First-principles data

Ba2OsBiO6 [R-3, No. 148], +1.5% [1-100] uniaxial strain / DFT-PBEsol (remark: not the ground state) / lowest optical phonon at the zone centre (negative if imaginary) 67.55 cm⁻¹
KLaBaF6 [P3, No. 143] / DFT-r2SCAN (remark: doubtful) / volume 16.3 Å³/atom
ordered Y2NBr1.5Cl1.5 [Cm, No. 8] / r²SCAN+D3(BJ)-ATM / formation energy -2.40 eV/atom
MgZrNi2 [Fm-3m, No. 225], shear strain of +2.25% between the [001] and [110] directions / DFT-HSE06 / density of states within about 0.2 eV of the Fermi level 0.537 states/eV per atom / mean Fermi velocity 6.173 10⁵ m/s / energy relative to the unstrained cell 1.288 meV/atom / shear stress 1.291 GPa
VRuNiAu [Pmmm] / DFT-PBEsol / net magnetic moment 0.06 μB/atom
MoWB [Cmcm, No. 63], with the lattice vectors of NbWB / DFT-HSE06 / density of states within about 0.2 eV of the Fermi level 0.324 states/eV per atom
TaMoCoPt [Pmmm, No. 47] / DFT-HSE06 / bulk modulus 274 GPa
Sr3Sc2O5Te [P4/mmm] / DFT (LDA) / formation energy -3.26 eV/atom
Zr2As [P-62m, No. 189] / DFT-PBEsol / computed band gap 0.00 eV
Na4ZnAs2 [R-3m, No. 166], (0001) biaxial strain, ε = -1.6% / DFT-HSE06 / strain normal to the (0001) plane 0.488 %
VRu2Zn [P4/mmm], at 16 GPa / DFT-PBEsol / volume 12.4 Å³/atom
ZrMoS4 [Pm, No. 6], +3% (001) biaxial strain, out-of-plane dimension fixed / HSE06+D3(BJ) / density of states within about 0.2 eV of the Fermi level 0.196 states/eV per atom / energy relative to the unstrained cell 24.07 meV/atom / mean in-plane stress, positive in tension 6.657 GPa
GaAl2N2P [Cm, No. 8], (100) biaxial strain, ε = +1.2% / DFT-r2SCAN / volume 13.6 Å³/atom
PtPdNi2Si2 [P4mm] / DFT-r2SCAN (remark: without LO-TO splitting) / highest zone-center phonon frequency 445 cm-1
cubic boron nitride, shear strain of +2.25% between the [110] and [001] directions / DFT-r2SCAN (remark: without LO-TO splitting) / highest zone-center phonon frequency 1077 cm-1; vs experiment: unstrained BN (zinc blende, F-43m): highest zone-centre phonon 1055 cm⁻¹ (UV Raman)
ZnCdO2 [P4/mmm], +2.4% uniaxial strain along [001] / MACE-MPA-0 (machine-learned potential) (remark: without LO-TO splitting) / highest zone-center phonon frequency 408 cm-1
ordered In0.25Al0.75Te0.25Se0.75 [Cm, No. 8] / rev-vdW-DF2 (remark: doubtful) / mean electron effective mass 0.36 m_e
NaLiAg2HfS4 [P-42m, No. 111] / DFT-r2SCAN / static dielectric constant 6.4
CuSn5 [Cmmm, No. 65], with the lattice vectors of AgSn5 / PET-OMat-S (machine-learned potential) (remark: without LO-TO splitting) / highest zone-center phonon frequency 100 cm-1
BiSbAlS4Cl [Cm, No. 8] / DFT (LDA) (remark: doubtful: it includes the strain energy of another functional's geometry) / formation energy -0.80 eV/atom
ZrSiC2 [P3m1, No. 156] / DFT-PBEsol / lowest optical phonon at the zone centre (negative if imaginary) 166.3 cm⁻¹
InGa3NP2As [Pmm2], +1.5% biaxial strain in the (001) plane / DFT-PBEsol / energy relative to the unstrained cell 3.393 meV/atom / mean in-plane stress, positive in tension 1.839 GPa
Rb2SeBr4 [I4/mmm, No. 139] / SevenNet-l3i5 (machine-learned potential) / bulk modulus 7 GPa
Sc3Ir2Ag [Cmmm, No. 65] / DFT-r2SCAN / phonon-limited resistivity at 300 K 11.3 μΩ cm
marcasite iron disulfide [Pnnm, No. 58], pressure: 2 GPa / DFT-r2SCAN / volume 13.3 Å³/atom; vs experiment: FeS2 (Pnnm) at ambient pressure: volume 13.61 Å³/atom (diffraction)
ordered LiHgP0.5Sb0.5 [R3m, No. 160] / DFT-r2SCAN / formation energy -0.31 eV/atom
HfPd3 [Pm-3m, No. 221] / DFT (LDA) / density of states within about 0.4 eV of the Fermi level 0.513 states/eV per atom
Mn3Ga2Al [Cmmm, No. 65], shear strain of +3% between the [010] and [001] directions / DFT-HSE06 / density of states within about 0.2 eV of the Fermi level 0.352 states/eV per atom / spin polarisation near the Fermi level -19.39 % / largest spin moment on one atom 4.270 μB
PtNi2Cu3 [P-6m2, No. 187] / LDA (VWN) / computed band gap 0.00 eV
SnSi11 [Pmm2, No. 25] / DFT-r2SCAN / density 2.799 g/cm³ / mean distance to the nearest neighbour 2.371 Å / lattice constant a 3.907 Å / lattice constant b 11.75 Å / lattice constant c 5.527 Å / mean distance from the Sn site to its 4 nearest neighbours 2.547 Å
TiNbSi2 [C2/m, No. 12] / DFT-r2SCAN / density of states within about 0.2 eV of the Fermi level 0.506 states/eV per atom / mean Fermi velocity 5.106 10⁵ m/s / Drude plasma energy (mean over directions) 5.400 eV / resistivity times mean free path, ρλ (mean over directions) 10.82 10⁻¹⁶ Ω m²
AgTlSe2O8 [C2/m] / DFT-HSE06 (remark: doubtful: it includes the strain energy of another functional's geometry) / formation energy -0.59 eV/atom